{"compound": "B2 MnNi", "space_group": "Pm-3m", "method": "mBEEF", "net magnetization [Bohr magnetons per atom]": 2.4}
{"compound": "AgTeF6", "space_group": "Fm-3m", "system": "+2.4% equibiaxial strain in (111)", "method": "hybrid DFT (HSE06)", "calculated energy band gap [eV]": 0.0}
{"compound": "MgZnSe2", "space_group": "Pmn21", "method": "PET-OMAD-S (machine-learned potential)", "remark": "doubtful: it relaxed to a cell whose proportions differ from the given one's by over 8%; without LO-TO splitting", "ω_max(Γ) [cm⁻¹]": 268}
{"compound": "PbCdTe2", "space_group": "R-3m", "method": "DFT (r2SCAN)", "average volume per atom [Å³/atom]": 31}
{"compound": "α-SnS", "system": "ε_biax = +3% in the (001) plane, all other strains zero", "method": "GW (G₀W₀@r²SCAN)", "calculated lowest direct bandgap [eV]": 2.139, "experimental value": "unstrained SnS (orthorhombic puckered-layer (Pmcn), Pnma): smallest direct gap = 1.28 eV (300 K, polarized reflection/transmission)"}
{"compound": "Ru2WSi", "space_group": "P4/mmm", "method": "BEEF-vdW", "formation energy from the elements [eV per atom]": -0.3}
{"compound": "YNaSeTe", "space_group": "I2_12_12_1", "method": "r²SCAN+D3(BJ)-ATM", "ε∞ (isotropic average)": 5.005, "n∞ (orientational average)": 2.237}
{"compound": "InGaAlP2As", "space_group": "Cm", "method": "DFT (LDA)", "remark": "doubtful: it includes the strain energy of another functional's geometry", "Ga2AlP2As–In2AlP2As mixing energy (Cm endmembers as reference) [meV/atom]": 7.854}
{"compound": "InHf3N4", "space_group": "Pm-3m", "method": "DFT (r2SCAN)", "formation energy from the elements [eV per atom]": -1.3}
{"compound": "Mo2CrS2Se4", "space_group": "P3m1", "system": "-2% biaxial strain in the (0001) plane", "method": "HSEsol", "remark": "not the ground state; doubtful: the gap is so narrow that the bands may be crossed or inverted", "calculated energy band gap [eV]": 0.1}
{"compound": "BiSbGeO5", "space_group": "Cm", "method": "MACE-MPA-0 (machine-learned potential)", "formation energy from the elements [eV per atom]": -1.6}
{"compound": "NiNbSi", "space_group": "P6_3mc", "method": "DFT (PBEsol)", "remark": "without LO-TO splitting", "ω_max(Γ) [cm⁻¹]": 380}
{"compound": "InAg2BS4", "space_group": "I-4", "method": "sX-LDA", "calculated lowest direct bandgap [eV]": 2.179}
{"compound": "pirquitasite (SnZnAg2S4)", "space_group": "I-4", "method": "DFT (r2SCAN)", "calculated lowest direct bandgap [eV]": 0.958}
{"compound": "CdLiAs", "space_group": "R-3m", "method": "rVV10", "remark": "without LO-TO splitting", "ω_max(Γ) [cm⁻¹]": 309}
{"compound": "GaIn3Se2S2", "space_group": "R3m", "method": "rev-vdW-DF2", "calculated energy band gap [eV]": 0.6}